Calculated properties

compound, space group, system, theory, remark, result, observed
MoW2Se3Te3, P3m1, at 2 GPa, r2SCAN+rVV10, -, unit cell dimension a 3.401 Å; lattice constant c 20.02 Å; density 8.966 g/cm^3; ⟨dNN⟩ 2.622 Å; shortest Te–X distance (X in the first shell) 2.714 Å; longest Te–neighbour distance in the first coordination sphere 2.741 Å, -
AgAuCl6, P312, +1.5% biaxial strain in the (0001) plane, hybrid DFT (HSE06), -, unit cell dimension a 6.342 Å; lattice constant c 5.835 Å; density 4.228 g/cm^3; ⟨dNN⟩ 2.389 Å; shortest Cl–X distance (X in the first shell) 2.338 Å; longest Cl–neighbour distance in the first coordination sphere 2.747 Å, -
SnCdPb2Te4, R3m, -, hybrid DFT (HSE06), -, unit cell dimension a 4.508 Å; lattice constant c 43.87 Å; density 7.459 g/cm^3; ⟨dNN⟩ 3.148 Å; shortest Sn–X distance (X in the first shell) 3.157 Å; longest Sn–neighbour distance in the first coordination sphere 3.184 Å, -
3R-gallium selenide, -, +1.6% uniaxial strain along [1-100], HSE06+D3, -, unit cell dimension a 3.801 Å; lattice constant c 24.41 Å; density 4.896 g/cm^3; ⟨dNN⟩ 2.455 Å; shortest Se–X distance (X in the first shell) 2.460 Å; longest Se–neighbour distance in the first coordination sphere 2.473 Å, "unstrained GaSe (hexagonal, P63/mmc): density = 5.03 g/cm³; unstrained GaSe (γ (3R), R3m): a = 3.755, c = 23.91 Å"
In5Ni, I4/mcm, -, DFT (r2SCAN), -, unit cell dimension a 7.022 Å; lattice constant c 10.82 Å; density 7.876 g/cm^3; ⟨dNN⟩ 2.832 Å; shortest Ni–X distance (X in the first shell) 2.706 Å; longest Ni–neighbour distance in the first coordination sphere 2.895 Å, -
Ga4Pt6CaSr, P6/mmm, -, DFT (r2SCAN), -, unit cell dimension a 5.632 Å; lattice constant c 7.894 Å; density 12.08 g/cm^3; ⟨dNN⟩ 2.669 Å, -
RbSmO2, R-3m, +1.5% uniaxial strain along [0001], DFT (PBEsol), -, unit cell dimension a 3.548 Å; lattice constant c 19.57 Å; density 6.256 g/cm^3; ⟨dNN⟩ 2.498 Å; shortest Sm–X distance (X in the first shell) 2.352 Å; longest Sm–neighbour distance in the first coordination sphere 2.352 Å, "unstrained RbSmO2 (R-3m): a = 3.595, c = 19.55 Å (diffraction)"
GaTlSTe, P3m1, +1% biaxial strain in the (0001) plane, r2SCAN+D3(BJ), -, unit cell dimension a 4.040 Å; lattice constant c 16.54 Å; density 6.162 g/cm^3; ⟨dNN⟩ 2.611 Å; shortest Tl–X distance (X in the first shell) 2.605 Å; longest Tl–neighbour distance in the first coordination sphere 2.845 Å, -
SnSi6C2Ge5, R3m, at 4.5 GPa, DFT (r2SCAN), -, unit cell dimension a 3.706 Å; lattice constant c 63.95 Å; density 4.418 g/cm^3; ⟨dNN⟩ 2.174 Å; shortest Si–X distance (X in the first shell) 1.871 Å; longest Si–neighbour distance in the first coordination sphere 2.352 Å, -
dichlorodifluoromethane (CCl2F2), Fdd2, -, r2SCAN+D3(BJ), doubtful, unit cell dimension a 10.06 Å, "a = 10.168, b = 14.964, c = 5.1 Å (1.5 K, powder neutron diffraction, on the paper's own axes)"
PtV3B4, Pmmm, -, DFT (r2SCAN), -, unit cell dimension a 2.976 Å; b-axis lattice constant 3.109 Å; lattice constant c 8.138 Å; density 8.626 g/cm^3; ⟨dNN⟩ 1.992 Å; shortest Pt–X distance (X in the first shell) 2.281 Å, -
Ni7Sn, P-6m2, -1.2% biaxial strain in the (0001) plane, DFT (r2SCAN), -, unit cell dimension a 5.032 Å; lattice constant c 4.187 Å; density 9.577 g/cm^3; ⟨dNN⟩ 2.463 Å; shortest Sn–X distance (X in the first shell) 2.516 Å; longest Sn–neighbour distance in the first coordination sphere 2.590 Å, -